First-principles data

| Formula | Symmetry | Case | lab value | Functional | Remark | Average volume per atom [Å^3/atom] |
|---|---|---|---|---|---|---|
| BiSbTe2Cl2 | Pm | - | - | vdW-DF3-opt2 | - | 31.7 |
| TaGe | P-6m2 | - | - | TM | - | 16.5 |
| Y2IrAuC | P4/mmm | - | - | GGA-PBEsol | - | 18.7 |
| CdAl2SeTe3 | P1 | ε_[010] = +3%, uniaxial | - | r²SCAN | - | 31.7 |
| AgIn2Ga3S4Se4 | P2 | - | - | GGA-PBEsol | - | 24.1 |
| NaCuGa2O4 | P-6m2 | - | - | r²SCAN | - | 11.5 |
| CoMoN2 | P63mc | - | - | HSE | doubtful | 10.3 |
| Sr5MgS6 | C2/m | - | - | HSE | - | 25.8 |
| SiGe3 | R3m | +1.5% biaxial strain parallel to (0001) | - | r²SCAN | - | 22.6 |
| AgHSe | Aem2 | +3% biaxial strain parallel to (100) | - | r²SCAN+rVV10 | - | 20.6 |
| Ge2ZrTiO8 | Imm2 | - | - | r²SCAN | - | 10.5 |
| WZ InP | - | ε_[1-100] = -0.75%, uniaxial | unstrained InP (F-43m): volume = 25.41 Å³/atom (diffraction) | GGA-PBEsol | - | 25.3 |
| Ca2HfZrSbP3 | Pm | -1% biaxial strain parallel to (001) | - | HSE03+SOC | - | 22.4 |
| MnCo3Ga4 | P4/mmm | - | - | SCAN+rVV10 | - | 12.0 |
| cinnabar-type HgSe | - | -1.5% biaxial strain parallel to (11-20) | unstrained HgSe (F-43m): volume = 28.15 Å³/atom (diffraction) | HSE06+D3(BJ) | - | 24.5 |
| Au2CdSnTe4 | I-42m | - | - | DFT-LDA | - | 31.7 |